When the (11-20) surface of CdHgTe2 (P3m1) (4.6 Å film) is calculated with HSE06, the electron affinity is 3.26 eV.
When ordered Ba0.5Ca0.5SnO3 (Fm-3m, #225) is calculated with vdW-DF2, the shear modulus (Hill average) is 78.33 GPa, the Young's modulus (Hill average) is 191.0 GPa, the highest zone-centre vibration of the computed cell is 705.3 cm⁻¹, the Poisson's ratio (Hill average) is 0.219, the longitudinal speed of sound in a polycrystal is 6.233 km/s and the transverse speed of sound in a polycrystal is 3.738 km/s.
We ran PBE on Cd3S2Te (P-3m1, #164) and found that its lattice constant a is 4.008 Å, its lattice constant c is 10.04 Å, its density is 6.286 g/cm³, its mean distance to the nearest neighbour is 2.814 Å and its shortest distance between two atoms is 2.769 Å.
When a neutral H interstitial in NbWSe4 (P-6m2) (24-atom cell, from the pure elements) is calculated with optB88-vdW (remark: doubtful: it includes the strain energy of another functional's geometry), the formation energy is -0.64 eV.
When intermetallic NiPtPdAu (Cm, #8) is calculated with PW91 (remark: doubtful: it includes the strain energy of another functional's geometry), the formation energy is 0.07 eV/atom.
We ran PBEsol on Bi3Y2SbO8Br2 (I4mm, #107) and found that its density is 7.550 g/cm³, its mean distance to the nearest neighbour is 2.354 Å, its lattice constant a is 5.431 Å, its lattice constant c is 18.11 Å, its mean distance from Bi to its 4 nearest neighbours is 2.241 Å and its mean distance from Sb to its 4 nearest neighbours is 2.125 Å.
We ran PW91 on rock salt ScSb(001) (8.8 Å film) and found that its density of states within about 0.2 eV of the Fermi level is 0.185 states/eV per atom.
We ran PBEsol on a P substitutional on S (P_S) in a sheet of InS (indium sulfide) (25% P) (remark: doubtful) and found that its theoretical widest gap near the Fermi level is 0.930 eV.
When the (010) surface of ScAlN2 (Cm) (5.1 Å film) is calculated with PBEsol, the surface energy is 1.82 J/m2.
We ran r2SCAN on WTaGe2Si2(100) (C2/m, #12) (4.1 Å film) (remark: doubtful: it includes the strain energy of another functional's geometry) and found that its surface energy is 1.70 J/m2.
We ran PBEsol on the (11-20) surface of CaHgF2I2 (R-3m) (5.9 Å film) and found that its electron affinity is 3.97 eV.
We ran LDA on the (11-20) face of InSc2N3 (indium scandium nitride) (P3m1, #156) (3.4 Å film) and found that its mean distance to the nearest neighbour is 1.981 Å, its distance between the film's outermost nuclei is 1.847 Å and its shortest distance between two atoms is 1.968 Å.
When the (11-20) face of ScNbCo2Sb2 (scandium niobium cobalt antimonide) (R3m, #160) (8.3 Å film) is calculated with PET-OMat-S (machine-learned potential), the surface energy is 1.56 J/m2.
We ran PBEsol on the neutral N self-interstitial (N_i) in Al5GaN3As3 (P3m1, #156) (48-atom cell) and found that its density of states within about 0.4 eV of the Fermi level is 0.143 states/eV per atom.
When ordered In0.2Ga0.4Al0.4Sb0.4As0.6 (Cm, #8) is calculated with LDA, the formation energy is -0.27 eV/atom.
We ran PBE+D3(BJ) on BiSc2SbSe4Te2 (Cm, #8) and found that its theoretical smallest direct gap is 0.405 eV.
We ran r2SCAN on a W substitutional on Ti (W_Ti) (next to 4 C and 2 N) in Ti5C2N3 (C2/m, #12) (1 in 15) and found that its density of states within about 0.4 eV of the Fermi level is 0.316 states/eV per atom.
When the (001) surface of ZrPtSi (Pnma) (7.5 Å film) is calculated with LDA (remark: doubtful: it includes the strain energy of another functional's geometry), the surface energy is 2.82 J/m2.
When Li4BaN2 (lithium barium nitride) (I4_1/amd, #141) is calculated with PBEsol, the electron effective mass is 0.28 m_e.
When an In substitutional on Al (In_Al) in B1 AlN (1 in 27) is calculated with PBEsol (remark: doubtful), the substitution energy is 4.99 eV.
We ran HSE06 on Sb substituting for Mg in MgO (Fm-3m) (1 in 16) and found that its theoretical widest gap near the Fermi level is 3.681 eV, its theoretical gap between filled and empty levels is 0.000 eV, its net spin moment of the cell is 1 μB and its largest spin moment on one atom is 0.253 μB. In the lab, undoped MgO (NaCl type, Fm-3m) shows a band gap of 8.0 eV.
We ran PBEsol on rock salt PbS(001) (12.0 Å film) and found that its ionization potential is 4.58 eV. In the lab, PbS (Fm-3m) shows an ionisation energy of 5 eV (photoemission threshold).
When the (11-20) surface of Ga2NAs (P3m1) (3.6 Å film) is calculated with PBEsol, the ionization potential is 5.34 eV.
We ran r2SCAN on intermetallic IrRh2Sn (I4/mmm, #139) and found that its density of states within about 0.2 eV of the Fermi level is 1.108 states/eV per atom and its mean Fermi velocity is 2.337 10⁵ m/s.
When neutral antisite As on the Al sublattice (As_Al) (site 2 of 4) in Al4BAs5 (R3m, #160) (40-atom cell) is calculated with PBE, the mean outward shift of the defect site's first shell of neighbours is 0.128 Å and the largest shift of a host atom is 0.152 Å.
We ran r2SCAN+rVV10 on a S substitutional on Cl (S_Cl) in LiCl (lithium chloride) (Immm, #71) (under +1.5% of biaxial strain in the (110) plane, 1 in 27) and found that its net spin moment of the cell is 1 μB and its largest spin moment on one atom is 0.563 μB.
When ZrSiO4 (I4_1/amd, #141) is calculated with RPBE, the volume is 11.4 Å³/atom. As measured, ZrSiO4 (I41/amd) has a volume of 10.91 Å³/atom (diffraction).
When ordered Ga0.6Al0.4As0.2Sb0.8(010) (Cm, #8) (4.3 Å film) is calculated with SCAN, the theoretical band gap is 1.35 eV.
We ran r2SCAN+D3(BJ) on a two-dimensional crystal of GaS (gallium sulfide) (R-3m, #166) (3 layers) and found that its cleavage energy is 0.27 J/m2.
When a neutral vacant Zn site (Va_Zn) in B2 ZnTi (32-atom cell, Zn-rich) is calculated with PBEsol, the formation energy is 2.00 eV.
When intermetallic MgYAg(10-10) (P-62m, #189) (6.5 Å film) is calculated with optB88-vdW (remark: doubtful: it includes the strain energy of another functional's geometry), the surface energy is 1.34 J/m2.
We ran PBEsol on a neutral vacant Zn site (Va_Zn) in ordered Mg0.25Cd0.5Zn0.25O (P3m1, #156) (32-atom cell) (remark: doubtful: the moment doesn't fit the electron count, so bands are partly filled on this k-mesh) and found that its net spin moment of the cell is 1.556 μB and its largest spin moment on one atom is 0.321 μB.